Calculated properties

In₈AlGaAs₁₀ (space group Cm) was studied in hybrid DFT (HSE06), where its calculated E_gap equals 0.65 eV. Within DFT (PBEsol), the (100) surface of Na4GaI5 (space group C2/m) (13.1 Å film) is found to have a calculated E_gap of 2.62 eV. Within GW (G0W0@r2SCAN), Sr₂Ta₂O₇ (space group C2/m) is found to have a calculated E_gap of 6.17 eV. When Sr2Ta2O7 (Cmcm) is measured, the band gap is 4.6 eV. Within r2SCAN+D3(BJ)-ATM, the (100) surface of GaTaO₄ (space group I4₁md) (slab thickness = 9.8 Å) is found to have a calculated E_gap of 2.35 eV. Experimentally, bulk GaTaO4 (P2/c) has a band gap of 4.61 eV (powder, diffuse reflectance). NbMoAs₂ (space group Pc) was studied in optPBE-vdW, where its calculated E_gap equals 0.00 eV. Within PBEsol+DMFT, Fe₆Mn₂Co (space group R3̄) is found to have a calculated E_gap of 0.00 eV. BeZn₂Te₃ (space group Imm2) was studied in hybrid DFT (HSE06), where its calculated E_gap equals 2.78 eV. Within DFT (r2SCAN), the (001) surface of Ba₄InO (space group I4₁/a) (slab thickness = 13.5 Å) is found to have a calculated E_gap of 0.00 eV. Within DFT (PBEsol), MgP₄ (space group P2₁/c) is found to have a calculated E_gap of 0.36 eV. Within DFT (PBEsol), the (101) surface of LaRu₂Sb₂ (space group I4/mmm) (slab thickness = 12.3 Å) is found to have a calculated E_gap of 0.00 eV. A (100) film of SrMg2Ir2 (about 11 Å thick (on the ordered crystal's own axes)) was studied in hybrid DFT (HSE06), where its calculated E_gap equals 0.00 eV. The (101̄0) surface of Mg₃Y₃IrZn₂ (space group P6̄2m) (slab thickness = 18.5 Å) was studied in optB88-vdW, where its calculated E_gap equals 0.00 eV. tetragonal BaO₂ was studied in TASK, where its calculated E_gap equals 3.82 eV. Within hybrid DFT (HSE06), BeP₂ (space group P4₁2₁2) is found to have a calculated E_gap of 2.08 eV. A (100) slab of NbPt₃ (approximately 9 Å thick, with Pd on the outermost Pt sites) was studied in hybrid DFT (HSE06), where its calculated E_gap equals 0.00 eV. Within hybrid DFT (HSE06), the (110) surface of NbCo2Cu (space group Fm-3m) (4.1 Å film) is found to have a calculated E_gap of 0.00 eV. Within hybrid DFT (HSE06), the (100) surface of LaPdGa₂Si (space group Imm2) (slab thickness = 8.4 Å) is found to have a calculated E_gap of 0.00 eV. The (001) surface of Ni8Sn2Sb (space group Immm) (5.5 Å film) was studied in DFT-LDA, where its calculated E_gap equals 0.00 eV. K₂BiSbS₂Se₂ (space group Cm) was studied in r2SCAN0, where its calculated E_gap equals 2.34 eV. Within DFT (r2SCAN), the (001) surface of BaAuGe₂ (space group Cmcm) (slab thickness = 4.5 Å) is found to have a calculated E_gap of 0.00 eV. Cs₂NiH₄ (space group I4/mmm) was studied in MS0, where its calculated E_gap equals 1.42 eV. Within hybrid DFT (HSE06), Sr2BaBN3 (space group P4/mmm) is found to have a calculated E_gap of 0.85 eV. body-centered cubic Nb was studied in DFT (PBEsol), where its calculated E_gap equals 0.00 eV. In the lab, Nb (Im-3m) shows a band gap of 0 eV (a metal, no gap). Within hybrid DFT (HSE06), the (110) surface of MgZrCo2 (space group Fm-3m) (4.3 Å film) is found to have a calculated E_gap of 0.00 eV. Within HISS, a sheet of ZrSn4S10 (space group C2/m) (1 layer) is found to have a calculated E_gap of 2.22 eV. The (110) surface of MgZr₂Mo (space group P4/mmm) (slab thickness = 4.8 Å) was studied in hybrid DFT (HSE06), where its calculated E_gap equals 0.00 eV. A (100) slab of RuRh₈ (thickness ≈ 8 Å, indexed as {110} in the underlying cubic cell, Co substituted for the outermost Rh) was studied in HSEsol, where its calculated E_gap equals 0.00 eV. ZrSnSe₄ (space group P2₁/m) was studied in HSE12s, where its calculated E_gap equals 1.29 eV. Within hybrid DFT (HSE06), the (100) surface of Co₃Pd (space group I4/mmm) (slab thickness = 3.6 Å) is found to have a calculated E_gap of 0.00 eV. The (100) surface of BaAl₂S₄ (space group I422) (slab thickness = 15.3 Å) was studied in hybrid DFT (HSE06), where its calculated E_gap equals 4.50 eV. In experiments on bulk BaAl2S4 (cubic, Pa-3), the band gap is 4.1 eV. The (010) surface of Y₄N₂STe₂ (space group C2/m) (slab thickness = 7.9 Å) was studied in hybrid DFT (HSE06), where its calculated E_gap equals 2.21 eV. Within hybrid DFT (HSE06), the (100) surface of VCr2Mn (space group I4/mmm) (8.0 Å film) is found to have a calculated E_gap of 0.00 eV.